At the PET-OMat-S (machine-learned potential) level, Ga4Li12SO11 in Amm2 (remark: without LO-TO splitting) shows a highest-frequency Γ mode without LO–TO splitting of 675 1/cm. At the PET-OMat-S+D3(BJ) (machine-learned potential) level, In2GaAs3 in P3m1 (+3% biaxial strain in the (0001) plane) (remark: without LO-TO splitting) shows a highest-frequency Γ mode without LO–TO splitting of 239 1/cm. According to rigid-ion Morse (force field), GeSiO4 in Cmmm (+1.5% biaxial strain in the (001) plane) (remark: without LO-TO splitting) has a highest-frequency Γ mode without LO–TO splitting of 980 1/cm. At the SevenNet-l3i5+D3(BJ) (machine-learned potential) level, ZrHfPb2O6 in R3m (remark: without LO-TO splitting) shows a highest-frequency Γ mode without LO–TO splitting of 793 1/cm. At the PBE level, Cd3ZnTe4 in P-43m (uniaxial [110] strain of -3.6%) (remark: without LO-TO splitting) shows a highest-frequency Γ mode without LO–TO splitting of 200 1/cm. At the GFN1-xTB (tight binding) level, Sn3Ge3Si2 in Pmm2 (remark: without LO-TO splitting) shows a highest-frequency Γ mode without LO–TO splitting of 363 1/cm. At the PET-MAD-S 1.6 (machine-learned potential) level, NbTiHfN3 in Imm2 (remark: without LO-TO splitting) shows a highest-frequency Γ mode without LO–TO splitting of 553 1/cm. At the MACE-MPA-0 (machine-learned potential) level, MgTiO3 (magnesium titanate) in P4mm (remark: without LO-TO splitting) shows a highest-frequency Γ mode without LO–TO splitting of 847 1/cm. Experiment gives MgTiO3 (R-3) a highest zone-centre phonon of 714 cm⁻¹ (powder, 293 K, Raman spectroscopy). At the SevenNet-0 (machine-learned potential) level, In6P5As in P-4m2 (remark: without LO-TO splitting) shows a highest-frequency Γ mode without LO–TO splitting of 307 1/cm. According to PBEsol, InPO4 (indium phosphate) in P3_121 (remark: without LO-TO splitting) has a highest-frequency Γ mode without LO–TO splitting of 1105 1/cm. According to PBE, In6Sb5Bi in P-4m2 (remark: without LO-TO splitting) has a highest-frequency Γ mode without LO–TO splitting of 170 1/cm. According to PBE, Sr2ZrTiO6 in P4/mmm (at 10 GPa) (remark: without LO-TO splitting) has a highest-frequency Γ mode without LO–TO splitting of 855 1/cm.